Computed values

We ran PET-OMAD-S (machine-learned potential) on SnGe6Si in Cm (+1.5% biaxial strain in the (001) plane) and found that its atomic volume is 24.2 Å³ per atom.
We ran PET-MAD-S 1.6 (machine-learned potential) on beta-GaN ((001)-plane biaxial strain: +3%) and found that its atomic volume is 11.7 Å³ per atom. As measured, unstrained GaN (P63mc) has a volume of 11.52 Å³/atom (diffraction).
We ran GGA-PBE on SnSi$_4$Ge$_5$ in No. 44 and found that its atomic volume is 23.9 Å³ per atom.
When IrPbAs$_2$ in No. 160 (under 4 GPa pressure) is calculated with GGA-PBEsol, the atomic volume is 23.9 Å³ per atom.
When VWO$_4$ in No. 65 (ε_[010] = +0.5%, uniaxial) is calculated with PET-OMat-S (machine-learned potential) (remark: doubtful: it relaxed to a cell whose proportions differ from the given one's by over 8%), the atomic volume is 11.5 Å³ per atom.
When SnPbBi$_2$O$_6$ in No. 148 is calculated with GGA-PBEsol, the atomic volume is 16.2 Å³ per atom.
When CdMgS$_2$ in No. 156 is calculated with PET-OMat-S (machine-learned potential), the atomic volume is 24.6 Å³ per atom.
When Al$_2$InP$_3$ in No. 36 is calculated with GFN1-xTB (tight binding), the atomic volume is 23.0 Å³ per atom.
When WZrN$_2$ in No. 174 ((0001)-plane biaxial strain: -2%) is calculated with r2SCAN meta-GGA, the atomic volume is 11.4 Å³ per atom.
We ran r2SCAN meta-GGA on Pb$_5$Ge$_{11}$ in No. 156 and found that its atomic volume is 28.3 Å³ per atom.
We ran PET-OMat-S (machine-learned potential) on B2 AuMg in No. 221 ((111)-plane biaxial strain: -3%) and found that its atomic volume is 17.4 Å³ per atom. As measured, unstrained AuMg (Pm-3m) has a volume of 17.31 Å³/atom (diffraction).
When AlIn$_2$AsSb$_2$ in No. 22 is calculated with TPSS, the atomic volume is 24.6 Å³ per atom.
When Cd$_5$S$_3$Se$_2$ in No. 8 ((001)-plane biaxial strain: +1.5%) is calculated with GGA-PBE, the atomic volume is 27.8 Å³ per atom.
We ran vdW-DF-cx on MoTaHfC$_3$ in No. 12 and found that its atomic volume is 11.2 Å³ per atom.
When CrCaCl$_5$ in No. 15 (AFM stacking of FM (001) layers) is calculated with GGA-PBEsol, the atomic volume is 23.9 Å³ per atom.
When w-BN in No. 186 (under 8 GPa pressure) is calculated with DFT-LDA, the atomic volume is 5.7 Å³ per atom. Measurements on BN (F-43m) at ambient pressure find a volume of 5.91 Å³/atom (diffraction).
We ran revPBE on MgGePBi in R3m (at 4 GPa) and found that its atomic volume is 25.1 Å³ per atom.
When Sn$_3$S$_5$Se in No. 156 ((0001)-plane biaxial strain: -0.75%) is calculated with PBE+D3(BJ), the atomic volume is 22.8 Å³ per atom.
We ran PBE+U on Ti$_4$Ni$_2$O$_9$F$_2$ in No. 12 and found that its atomic volume is 13.6 Å³ per atom.
We ran MACE-MPA-0 (machine-learned potential) on NiFeO$_2$ in No. 12 ((100)-plane biaxial strain: +2%) and found that its atomic volume is 10.4 Å³ per atom.
When NbGaO$_4$ in No. 65 ((001)-plane biaxial strain: +0.5%) is calculated with GGA-PBE, the atomic volume is 11.4 Å³ per atom. When unstrained NbGaO4 (C2) is measured, the volume is 12.59 Å³/atom (diffraction).
We ran MACE-MPA-0+D3(BJ) (machine-learned potential) on AlInCdO$_4$ in No. 160 (under 4.5 GPa pressure) and found that its atomic volume is 12.1 Å³ per atom.
When CuPt-ordered In$_2$PAs in No. 160 is calculated with DFT-LDA, the atomic volume is 26.2 Å³ per atom.
When Na in Im-3m is calculated with GGA-PBEsol, the atomic volume is 35.8 Å³ per atom. As measured, it has a volume of 37.98 Å³/atom (78 K, diffraction).
We ran EAM (force field) on Ag$_{13}$Mg$_3$ in No. 99 ((001)-plane biaxial strain: -1%) and found that its atomic volume is 17.8 Å³ per atom.
We ran GGA-PBE on BaMgPt6O8 in Pm-3 and found that its atomic volume is 12.7 Å³ per atom.
We ran PET-OMat-S (machine-learned potential) on Au$_2$BaSe$_2$ in No. 139 and found that its atomic volume is 25.1 Å³ per atom.
When FeB in No. 62 (ε_[001] = -1%, uniaxial) is calculated with MACE-MPA-0 (machine-learned potential), the atomic volume is 7.8 Å³ per atom. Measurements on unstrained FeB (Pnma) find a volume of 8.23 Å³/atom (300 K, diffraction).
When W2CoAl5 in P4/mmm is calculated with GGA-PBEsol, the atomic volume is 14.3 Å³ per atom.
When SnSi$_2$ in No. 164 is calculated with GGA-PBE, the atomic volume is 25.2 Å³ per atom.
When beta-Fe2PO5 in I41/amd (+0.5% uniaxial strain along [110]) is calculated with r2SCAN meta-GGA, the atomic volume is 11.1 Å³ per atom. In the lab, unstrained Fe2PO5 (I41/amd) shows a volume of 11.08 Å³/atom (293 K, diffraction).
We ran LAK on Al$_3$In$_2$As$_5$ in No. 160 ((0001)-plane biaxial strain: +3%) and found that its atomic volume is 27.2 Å³ per atom.